DFT results

MACE-MPA-0 (machine-learned potential) gives SrAl$_{2}$ZrO$_{6}$ [P4/mmm] (remark: without LO-TO splitting) a maximum zone-center phonon frequency (no LO-TO splitting) of 820 1/cm. EAM (force field) gives fluorite-type Al2Cu [Fm-3m] (remark: without LO-TO splitting) a maximum zone-center phonon frequency (no LO-TO splitting) of 234 1/cm. optB88-vdW predicts that Ge4SSeTe2 [Pm] (remark: without LO-TO splitting) has a maximum zone-center phonon frequency (no LO-TO splitting) of 277 1/cm. optB88-vdW predicts that NaCl-type AgF (uniaxial strain ∥ [001]: +1.2%) (remark: doubtful; without LO-TO splitting) has a maximum zone-center phonon frequency (no LO-TO splitting) of 174 1/cm. In experiments on unstrained AgF (Fm-3m), the zone-centre TO phonon is 176 cm⁻¹ (low temperature). PBEsol gives tetragonal Sr$_{2}$MgMoO$_{6}$ (remark: without LO-TO splitting) a maximum zone-center phonon frequency (no LO-TO splitting) of 807 1/cm. PBE gives ordered Hf$_{0.5}$Zr$_{0.5}$O$_{2}$ [P$\bar{4}$m2] (uniaxial strain ∥ [110]: +1.6%) (remark: without LO-TO splitting) a maximum zone-center phonon frequency (no LO-TO splitting) of 628 1/cm. PET-OMat-S (machine-learned potential) predicts that Hg5S3Te2 [I-4m2] (remark: without LO-TO splitting) has a maximum zone-center phonon frequency (no LO-TO splitting) of 225 1/cm. PBEsol gives rhombohedral GeTe (remark: without LO-TO splitting) a maximum zone-center phonon frequency (no LO-TO splitting) of 119 1/cm. Experimentally, it has a highest zone-centre phonon of 127 cm⁻¹ (rhombohedral ferroelectric, Raman scattering). rVV10 predicts that zinc-blende InP (remark: without LO-TO splitting) has a maximum zone-center phonon frequency (no LO-TO splitting) of 287 1/cm. As measured, InP (F-43m) has a highest zone-centre phonon of 302 cm⁻¹ (zinc blende, confocal micro-Raman). PBEsol predicts that ordered Al$_{0.25}$In$_{0.5}$Ga$_{0.25}$As [P$\bar{4}$2m] (uniaxial strain ∥ [001]: +0.8%) (remark: without LO-TO splitting) has a maximum zone-center phonon frequency (no LO-TO splitting) of 334 1/cm. Stillinger-Weber (force field) gives a free-standing 2D crystal of WSe$_{2}$ (isotropic in-plane strain of +4%) (remark: without LO-TO splitting) a maximum zone-center phonon frequency (no LO-TO splitting) of 365 1/cm. PBEsol predicts that ordered Ga$_{0.5}$Al$_{0.5}$As$_{0.5}$Sb$_{0.5}$ [R3m] (+4.5% [1$\bar{1}$00]/[11$\bar{2}$0] shear strain) (remark: without LO-TO splitting) has a maximum zone-center phonon frequency (no LO-TO splitting) of 329 1/cm. PET-OMat-S (machine-learned potential) gives ordered Mg$_{0.25}$Hg$_{0.75}$S [Pm] (remark: without LO-TO splitting) a maximum zone-center phonon frequency (no LO-TO splitting) of 318 1/cm. PBEsol+D3(BJ) predicts that Zn4SSe2Te [P3m1] (remark: without LO-TO splitting) has a maximum zone-center phonon frequency (no LO-TO splitting) of 330 1/cm. PET-OMat-S (machine-learned potential) predicts that RuNi$_{2}$Al$_{6}$ [P$\bar{3}$m1] (remark: without LO-TO splitting) has a maximum zone-center phonon frequency (no LO-TO splitting) of 307 1/cm. PBEsol predicts that Li$_{2}$ZrN$_{2}$ [P$\bar{3}$m1] (uniaxial strain ∥ [11$\bar{2}$0]: -1.5%) (remark: without LO-TO splitting) has a maximum zone-center phonon frequency (no LO-TO splitting) of 635 1/cm.